{"compound": "FeCuSi", "space_group": "Cmcm", "system": "at 16 GPa", "method": "SevenNet-l3i5 (machine-learned potential)", "atomic volume [Å3/atom]": 10.8}
{"compound": "CS2", "space_group": "P42/mnm", "system": "at 4 GPa", "method": "rVV10", "atomic volume [Å3/atom]": 20.2}
{"compound": "hexagonal Mn3Si", "space_group": "P6_3/mmc, no. 194", "method": "r2SCAN", "remark": "not the ground state", "electronic density of states near the Fermi level (within about 0.2 eV) [states/eV per atom]": 0.441, "degree of spin polarisation around E_F [%]": -2.32, "largest on-site spin moment [Bohr magnetons]": 3.239, "measured": "Mn3Si (D0_3, Fm-3m): ordered moment = 0.19 μB (for Mn, 4.2 K, B/D sites)"}
{"compound": "rhombohedral BiSc2LiO6", "space_group": "R3, no. 146", "system": "12% unlike-species pairs, R3 ordering", "method": "HSE06", "energy per atom referenced to the R3-ordered phase with 100% unlike pairs [meV/atom]": 69.31}
{"compound": "tetragonal MnLaNP", "space_group": "P4/nmm, no. 129", "method": "r2SCAN", "remark": "doubtful; without LO-TO splitting", "highest Γ-point phonon frequency [cm^-1]": 721}
{"compound": "Sr2AuIn", "space_group": "Amm2", "method": "MACE-MPA-0 (machine-learned potential)", "bulk elastic modulus [GPa]": 27}
{"compound": "monoclinic ordered Sc0.5Al0.5N", "space_group": "C2/m, no. 12", "system": "cell parameters taken from InAlN2", "method": "PBEsol", "hole effective mass m_h* harmonically averaged over directions [m0]": 0.433}
{"compound": "rhombohedral SrCs2Te2O8", "space_group": "R-3m, no. 166", "method": "r2SCAN", "atomic volume [Å3/atom]": 19.5}
{"compound": "rhombohedral GaV2C", "space_group": "R-3m, no. 166", "method": "HSE12s", "electronic density of states near the Fermi level (within about 0.2 eV) [states/eV per atom]": 0.469, "avg. Fermi velocity v_F [10⁵ m/s]": 4.058}
{"compound": "monoclinic PdPt3Fe4", "space_group": "C2/m, no. 12", "method": "PET-OMat-S (machine-learned potential)", "isotropic shear modulus μ (Hill approximation) [GPa]": 135.9, "E_Hill [GPa]": 337.2, "Voigt-Reuss-Hill Poisson ratio ν_VRH": 0.240, "aggregate compressional wave velocity V_P [km s⁻¹]": 5.209, "polycrystalline shear wave velocity [km s⁻¹]": 3.045, "Debye temperature from elastic constants [K]": 428.0}
{"compound": "cinnabar (HgS)", "space_group": "P3_221, no. 154", "system": "[1-100]–[11-20] shear strain: +1.5%", "method": "rev-vdW-DF2", "calculated energy band gap [eV]": 1.13, "measured": "unstrained HgS (P3121): band gap = 2.1 eV (red form)"}
{"compound": "tetragonal AlCu4Sc5", "space_group": "P4/mmm, no. 123", "method": "HISS", "calculated energy band gap [eV]": 0.00}
{"compound": "trigonal ordered In0.875Ga0.125Se0.5S0.5", "space_group": "P3m1, no. 156", "method": "r2SCAN+D3(BJ)", "atomic volume [Å3/atom]": 27.4}
{"compound": "Fe6NiPtN2", "space_group": "P4/mmm", "system": "P4/mmm order with 67% unlike pairs", "method": "SevenNet-l3i5 (machine-learned potential)", "ΔE vs. Fm-3m order [meV/atom]": -6.287}
{"compound": "tetragonal RhTi2", "space_group": "I4/mmm, no. 139", "method": "BLYP", "electronic density of states near the Fermi level (within about 0.2 eV) [states/eV per atom]": 0.512, "avg. Fermi velocity v_F [10⁵ m/s]": 3.929}
{"compound": "orthorhombic Ga2InScSe6", "space_group": "Imm2, no. 44", "method": "r2SCAN", "formation enthalpy [eV per atom]": -0.85}
{"compound": "MoFe3B4", "space_group": "Cc", "method": "MACE-MPA-0 (machine-learned potential)", "atomic volume [Å3/atom]": 8.5}
{"compound": "tetragonal Sr2Pd4As3Pb", "space_group": "P-4m2, no. 115", "system": "(110) in-plane biaxial strain of -2.25%", "method": "r2SCAN", "atomic volume [Å3/atom]": 20.9}
{"compound": "tetragonal Ga5CoLu", "space_group": "P4/mmm, no. 123", "system": "+1.6% axial strain along [110] at fixed cross-section", "method": "r2SCAN", "average distance from each atom to its closest neighbor [Å]": 2.586, "min. Ga–1NN distance [Å]": 2.447, "maximum first-shell bond length around gallium [Å]": 2.979}
{"compound": "monoclinic Ni4PtFe3", "space_group": "C2/m, no. 12", "system": "(010) in-plane biaxial strain of -3%", "method": "r2SCAN", "net magnetization [μ_B/atom]": 1.49}
{"compound": "orthorhombic AlTiO3", "space_group": "Pnma, no. 62", "system": "(001) in-plane biaxial strain of +1.5%", "method": "r2SCAN", "electronic density of states near the Fermi level (within about 0.4 eV) [states/eV per atom]": 0.229, "degree of spin polarisation around E_F [%]": 99.92, "largest on-site spin moment [Bohr magnetons]": 0.926, "strain energy per atom [meV/atom]": 6.026, "mean biaxial stress (tension positive) [GPa]": 7.336}
{"compound": "cubic RhYbLiSb", "space_group": "F-43m, no. 216", "method": "LDA", "net magnetization [μ_B/atom]": 0.00}
{"compound": "orthorhombic PbH3Br", "space_group": "Cmc2_1, no. 36", "system": "pressure: 7.5 GPa", "method": "HSE06+BSE", "BSE refractive index at 589 nm": 2.575}
{"compound": "CaCuO2", "space_group": "Cmmm", "method": "r2SCAN", "bulk elastic modulus [GPa]": 129, "measured": "CaCuO2 (P4/mmm): bulk modulus = 96 GPa"}